Calculated properties

We ran r²SCAN+rVV10 on CrMgO₄ (#63) and found that its shear modulus is 50 GPa and its Young's modulus is 122 GPa.
When YZrN2 (R-3m) is calculated with DFT (r2SCAN), the shear modulus is 156 GPa and the Young's modulus is 378 GPa.
When AlGeSe (#166) is calculated with r²SCAN+rVV10, the shear modulus is 23 GPa and the Young's modulus is 57 GPa.
We ran DFT (r2SCAN) on AlSiCN (#156) and found that its shear modulus is 130 GPa and its Young's modulus is 319 GPa.
When B1 ZrN is calculated with DFT (PBEsol), the shear modulus is 161 GPa and the Young's modulus is 404 GPa. Experimentally, it has a shear modulus of 159 GPa (NaCl type) and a Young's modulus of 340 GPa (sound velocity).
We ran DFT (r2SCAN) on Al₂Ni₉V (#123) and found that its shear modulus is 108 GPa and its Young's modulus is 277 GPa.
We ran DFT (r2SCAN) on Al₂Nb₃C (#213) and found that its shear modulus is 123 GPa and its Young's modulus is 307 GPa.
When LaSF (P4/nmm) is calculated with r²SCAN+rVV10, the shear modulus is 49 GPa and the Young's modulus is 127 GPa.
We ran DFT (r2SCAN) on NiSi2 (Fm-3m) and found that its shear modulus is 58 GPa and its Young's modulus is 156 GPa.
We ran r²SCAN+rVV10 on Zn2GaO2N (Cmc21) and found that its shear modulus is 59 GPa and its Young's modulus is 158 GPa.
When Ir₅Mg₂SiB₂ (#127) is calculated with DFT (r2SCAN), the shear modulus is 126 GPa and the Young's modulus is 326 GPa.
We ran r²SCAN+rVV10 on SiTe (#36) and found that its shear modulus is 19 GPa and its Young's modulus is 46 GPa.
When La4PS3 (I4/mmm) is calculated with DFT (r2SCAN), the shear modulus is 46 GPa and the Young's modulus is 116 GPa.
When AlSiP (#156) is calculated with DFT (r2SCAN), the shear modulus is 56 GPa and the Young's modulus is 139 GPa.
When Mg₃TeO₆ (#148) is calculated with DFT (r2SCAN), the shear modulus is 77 GPa and the Young's modulus is 194 GPa.
We ran DFT (r2SCAN) on rock salt SrO (#225) and found that its shear modulus is 60 GPa and its Young's modulus is 148 GPa. As measured, it has a shear modulus of 58.7 GPa and a Young's modulus of 143 GPa (cubic, polycrystal, 293 K).
We ran DFT (r2SCAN) on Zr2InN (P63/mmc) and found that its shear modulus is 86 GPa and its Young's modulus is 216 GPa.
When NiGeTeO6 (P312) is calculated with r²SCAN+U, the shear modulus is 82 GPa and the Young's modulus is 211 GPa.
When zinc blende BeTe is calculated with DFT (r2SCAN), the shear modulus is 43 GPa and the Young's modulus is 103 GPa.
We ran DFT (r2SCAN) on Al₃Mn (#194) and found that its shear modulus is 66 GPa and its Young's modulus is 160 GPa.
When CuZrSi₂ (#129) is calculated with DFT (r2SCAN), the shear modulus is 93 GPa and the Young's modulus is 228 GPa.
We ran DFT (r2SCAN) on CuMnZr₄ (#124) and found that its shear modulus is 11 GPa and its Young's modulus is 31 GPa.
When NbGe₂ (#180) is calculated with DFT (r2SCAN), the shear modulus is 117 GPa and the Young's modulus is 280 GPa.
When CaNi4O8 (R-3m) is calculated with r²SCAN+U, the shear modulus is 59 GPa and the Young's modulus is 150 GPa.